First-principles data

trigonal rubidium erbium vanadium oxide Rb₃ErV₂O₈ (P3̄m1) / r2SCAN+SOC (remark: not the ground state) / maximum local spin moment: 2.864 μB / maximum absolute site-resolved orbital moment m_orb: 0.963 μB
MnCO3 (P2/c), spins 120° spiral / HSE / maximum local spin moment: 4.607 μB / energy relative to the solution from a ferromagnetic initial guess: -7.799 meV per Mn atom [experiment: MnCO3 (calcite, R-3c): ordered moment = 5 μB (for Mn)]
monoclinic potassium iron selenide KFeSe₂ (C2/c), +0.75% (001) biaxial strain / GGA-PBEsol / maximum local spin moment: 2.699 μB / energy relative to the unstrained structure: 0.274 meV per atom / direction-averaged in-plane stress σ_ip (positive for tension): 0.289 GPa [experiment: unstrained KFeSe2 (C2/c): ordered moment = 3 μB (for Fe, give or take 0.2)]
monoclinic Sr₂CoN₂O₈ (C2/m), at 2 GPa / HLE16 / maximum local spin moment: 2.523 μB
TaNbVO6 (Cm), spins up-up-down / WC / maximum local spin moment: 1.966 μB / E − E(FM start): 5.697 meV per V atom
monoclinic manganous oxide (MnO) (Cm) / SCAN / maximum local spin moment: 4.342 μB [experiment: MnO (Fm-3m): ordered moment = 5 μB (for Mn, neutron diffraction)]
trigonal potassium manganese bismuth chloride KMnBiCl₆ (P312) / r²SCAN / maximum local spin moment: 4.533 μB
rhombohedral bismuth thallium iron oxide BiTl₂FeO₆ (R3) / PBEsol+U (remark: not the ground state) / maximum local spin moment: 4.126 μB
monoclinic silver chromium telluride AgCrTe₂ (Cm) / N12 (remark: not the ground state) / maximum local spin moment: 2.841 μB
CrH3 (Pm-3m) / GGA-PBEsol (remark: doubtful: differences from other cells or methods may come from unequal k-meshes, smearings or other settings) / maximum local spin moment: 1.585 μB
Ba4HfSn2RuO12 (R-3m) / HSEsol / maximum local spin moment: 1.543 μB
rhombohedral sodium osmium chloride Na₂OsCl₆ (R3̄), -0.5% (0001) biaxial strain / optPBE-vdW / maximum local spin moment: 1.453 μB / energy relative to the unstrained structure: 0.340 meV per atom / direction-averaged in-plane stress σ_ip (positive for tension): -0.221 GPa